First-principles data

- Ru2CoNi intermetallic [P4/mmm], on the lattice of Fe2CoNi: rSCAN (remark: doubtful) mean Fermi velocity 4.520 10⁵ m/s
- BaAl2 intermetallic [Fd-3m]: PBEsol lattice constant a 8.392 Å, density 4.300 g/cm³, mean distance to the nearest neighbour 3.138 Å; vs expt.: a = 8.702 Å
- SiO2 [Cc], -1.2% uniaxial strain along [010]: r2SCAN (remark: doubtful) hole mass (harmonic mean over directions) 2.339 m_e
- tantalum oxide Ta2O5 [C2/m], +1.6% uniaxial strain along [010], other dimensions held: PBEsol energy relative to the unstrained cell 2.874 meV/atom, uniaxial stress, positive in tension 3.423 GPa
- trigonal Ge2Sb2Te5, -1% uniaxial strain along [11-20]: r2SCAN computed band gap 0.2 eV; vs expt.: unstrained Ge2Sb2Te5 (hexagonal, P-3m1): optical gap = 0.5 eV
- scandium indium aluminum nitride ScInAl2N4 [P3m1], -2.25% biaxial strain in the (11-20) plane: PBE computed band gap 1.7 eV
- ZnSiN2 [R3m]: PET-MAD-S 1.6 (machine-learned potential) (remark: without LO-TO splitting) highest zone-center phonon 1013 cm⁻¹
- ilmenite-type MgSnO3 [R-3]: WC electron effective mass 0.30 electron masses
- hafnium platinum silicide HfPt3Si4 [Pm]: r2SCAN+rVV10 volume 16 Å³ per atom
- europium scandium oxide Eu2Sc2O5 [Ima2]: PBE+U lattice constant a 15.72 Å, lattice constant b 6.001 Å, lattice constant c 5.800 Å
- Pt6Au5Zn intermetallic [P-6m2], +1.6% biaxial strain in the (10-10) plane, other dimensions held: PET-MAD-S 1.6 (machine-learned potential) energy relative to the unstrained cell 9.039 meV/atom, mean in-plane stress, positive in tension 5.378 GPa
- Sc2O2S [I4/mmm]: MACE-MPA-0 (machine-learned potential) lowest optical phonon at the zone centre (negative if imaginary) -38.51 cm⁻¹
- eta2-AlCu, -2.4% biaxial strain in the (100) plane: AM05 density of states within about 0.2 eV of the Fermi level 0.210 states/eV per atom
- CrVO3 [R3c], -0.5% biaxial strain in the (0001) plane: PBEsol density of states within about 0.2 eV of the Fermi level 0.440 states/eV per atom, spin polarisation near the Fermi level -99.98 %, largest spin moment on one atom 1.920 μB, energy relative to the unstrained cell 0.365 meV/atom, mean in-plane stress, positive in tension -1.212 GPa
- Au4CuIn2Sn intermetallic [Pmm2], at 8 GPa: PBEsol volume 18 Å³ per atom
- strontium bismuth niobium oxide Sr2BiNbO6 [Pmm2], at 4 GPa: PBEsol volume 16 Å³ per atom
- ordered Ga0.625Al0.375N [Cm], -1.5% uniaxial strain along [001]: SevenNet-l3i5 (machine-learned potential) volume 11 Å³ per atom
- KLiNb2O6 [R3]: GW (G0W0@PBE) computed band gap 4.1 eV
- strontium zirconium titanium oxide Sr2ZrTiO6 [P4/mmm]: PET-OMat-S (machine-learned potential) lowest optical phonon at the zone centre (negative if imaginary) -270.2 cm⁻¹
- simple cubic Sn: RPBE+D3 shear modulus (Hill average) 14.08 GPa, Young's modulus (Hill average) 38.52 GPa, elastic constant C11 114.9 GPa, elastic constant C12 15.41 GPa, elastic constant C44 3.78 GPa, Poisson's ratio (Hill average) 0.368; vs expt.: Sn (I41/amd): shear modulus = 19 GPa (single crystal), Young's modulus = 55 GPa (polycrystal, rolled), Poisson's ratio = 0.36
- ZnSiO3 [C2/m], -0.75% uniaxial strain along [010]: AM05 electron effective mass 0.34 electron masses
- Fe2AlB2 MAB phase, +1% biaxial strain in the (100) plane: SevenNet-l3i5 (machine-learned potential) volume 9 Å³ per atom; vs expt.: unstrained Fe2AlB2 (Cmmm): volume = 9.28 Å³/atom (diffraction)
- yttrium aluminum oxide YAlO3 [R-3]: PBE (remark: doubtful) electron effective mass 0.58 electron masses
- eta-AuSn4 [Ccce], +1% biaxial strain in the (001) plane: r2SCAN longest distance from Sn to its first shell of neighbours 3.085 Å, strain normal to the (001) plane -0.925 %